Calculated properties

Calculations on AlGaO3 (space group Cm) with mTASK yield a theoretical largest Eg near the Fermi energy of 5.023 eV and a theoretical occupied-unoccupied gap of 5.023 eV. Measurements on AlGaO3 (alloy, R-3c) find a band gap of 6.45 eV (film, XPS energy-loss onset). Calculations on a Ba-on-Y substitution (BaY) (site 2 of 3) in monoclinic yttrium sesquioxide (space group C2/m) (1-in-12 replacement) with r²SCAN yield a substitution energy of 5.51 eV. Calculations on PdLaMg (10-10) (space group P-62m) (13.2 Å slab) with GGA-PBEsol yield a work function Φ of 2.80 eV. Calculations on a Pd-on-Pt substitution (PdPt) (site 4 of 5) in Cu3Pt5 (space group P1) (1-in-15 replacement) with r2SCAN+rVV10 yield a substitution energy of 0.04 eV. With GGA-PBEsol, we obtain for Sn2SiGe2 (space group C2/m) a V/N of 21.7 Å3/atom. With DFT-LDA, we obtain for Ni5ZrB2 (100) (space group Immm) (5.1 Å slab) (remark: doubtful: it includes the strain energy of another functional's geometry) a specific surface energy of 3.13 J m⁻². With HLE16, we obtain for GaInSSe (100) (space group Pmn21) (3.9 Å slab) an ionization energy of 6.93 eV. Calculations on a Mo-on-Si substitution (MoSi) in FeSi-type ruthenium monosilicide (1-in-16 replacement) with vdW-DF-C09 (remark: doubtful: it includes the strain energy of another functional's geometry) yield a substitution energy of 2.10 eV. With PET-OMat-S (machine-learned potential), we obtain for a neutral vacancy on the Ag sublattice (VAg) in AgYMg2 (space group F-43m) (32-atom supercell, elemental reference states) a formation enthalpy of 1.55 eV. Calculations on Cu substituting for Co in NaH3Co2Mo2O10 (space group C2/m) (1 in 4) with r2SCAN+rVV10 yield a net magnetic moment of the simulation cell (spin only) of 10 Bohr magnetons and a largest local magnetic moment (spin contribution) of 2.633 Bohr magnetons. Calculations on neutral antisite Ru on the W sublattice (RuW) in WRuO5 (space group Pmma) (28-atom supercell, elemental reference states) with GGA-PBEsol yield a formation enthalpy of 5.31 eV. With PET-OMat-S (machine-learned potential), we obtain for the (11-20) surface of Hf4SnC2Se (space group P-6m2) (5.0 Å film) a specific surface energy of 1.96 J m⁻². Calculations on a neutral vacancy on the Ga sublattice (VGa) (site 2 of 2) in Al2Ga2SrBa (space group P4mm) (24-atom supercell, elemental reference states) with r2SCAN+SOC yield a formation enthalpy of 2.07 eV. Calculations on InK3Br4 (space group I4/mmm) with r2SCAN-L yield a V/N of 35.6 Å3/atom. With r²SCAN, we obtain for a neutral Zr-on-Bi antisite in Sc2Zr2BiAs (space group I4mm) (30-atom cell) an average outward breathing displacement of the defect's nearest neighbours of -0.045 Å and a largest displacement of a host atom of 0.102 Å. With HSE, we obtain for the (100) surface of La2Ir2Ni (space group Immm) (8.5 Å film) a theoretical energy band gap of 0.00 eV. With DSH, we obtain for AgBO2 (silver metaborate) (space group I-42d) a theoretical largest Eg near the Fermi energy of 4.099 eV and a theoretical occupied-unoccupied gap of 4.099 eV. Calculations on PdSrP (001) (space group P213) (6.4 Å slab) with BLYP yield a work function Φ of 3.11 eV. With WC, we obtain for NbRb2Cl6 (111) (space group Fm-3m) (23.0 Å slab) a density of states within about 0.2 eV of the Fermi energy of 1.174 states/eV per atom. With HSE, we obtain for GaB2As2Sb (100) (space group Imm2) (7.1 Å slab) an ionization energy of 4.96 eV. With GGA-PBEsol, we obtain for the (11-20) surface of CoPt3Cu3 (space group R3m) (5.3 Å film) a net magnetization of 0.26 μB per atom. Calculations on the (010) surface of Ru3CuAl6 (space group Amm2) (6.5 Å film) with GGA-PBEsol yield a work function Φ of 4.70 eV. Calculations on a neutral vacancy on the Li sublattice (VLi) (next to 4 Li and 4 Sb) in PdLi2Sb (space group F-43m) (supercell of 32 atoms) with r²SCAN yield a density of states within about 0.4 eV of the Fermi energy of 0.325 states/eV per atom. Calculations on Zr2SeS (space group Imma) with GGA-PBEsol yield a V/N of 18.5 Å3/atom.